DFT results

formula  space group  case  theory  atomic volume [Å3/atom]  lab value
CsRbCd2P2  P4mm  +0.8% biaxial strain in the (001) plane  DFT (LDA)  27  -
Y4GaSi3  Cm  -  MS1  22  -
Nb3AlCN  P-3m1  -  PET-OMAD-S (machine-learned potential)  13  -
HgAgPTe4  Pc  -  SevenNet-l3i5+D3(BJ) (machine-learned potential)  29  -
SnGe5S2Te4  Cm  +2% strain applied along the [100] axis  DFT (r2SCAN)  27  -
Ni2P  Fm-3m  -  DFT-PBEsol  12  Ni2P (P-62m): volume = 11.17 Å³/atom (diffraction)
AuAgTe4  P2/c  -  vdW-DF3-opt2  28  volume = 27.76 Å³/atom (diffraction)
Ti6PdPb  Pm-3  -  DFT-PBEsol  17  -
Ga4PAsSb2  Pmm2  -  hybrid DFT (HSE06)  25  -
Pd4PtAg4  I4/mmm  -  TM  16  -
PdCuSn2  Fm-3m  -  DFT-PBEsol  18  -
ScAgSe2  P-3m1  at 3 GPa  DFT (LDA)  19  -
Zn2MgO3  I-4m2  biaxially strained by -2.25% in the (110) plane  rigid-ion Morse (force field)  12  -
Ta2NbC3  P4/nmm  -  WC  11  -
AuNO2F6  P2/m  at 0.5 GPa  rVV10  13  -
Pt2RhSi  C2/m  -  MACE-MPA-0 (machine-learned potential)  15  -
KTlCl2  R-3m  -  vdW-DF3-opt2  31  -
HfAu4Zn  Cmmm  -  hybrid DFT (HSE06)  18  -
CdMg5TeS2Se3  Pmm2  -  DFT-PBEsol  21  -
NiSi  Fm-3m  -  PET-OMat-S (machine-learned potential)  13  NiSi (Pnma): volume = 12.15 Å³/atom (diffraction)
Ni3Li  Pm-3m  -  hybrid DFT (HSE06)  11  -
Cu4Cs4Te3Se  Cm  -3% strain applied along the [100] axis  PBEsol+D3  37  -
AlCdIr2  Cmmm  -  hybrid DFT (HSE06)  15  -
In5P2AsSb2  R3m  -  DFT-PBEsol  30  -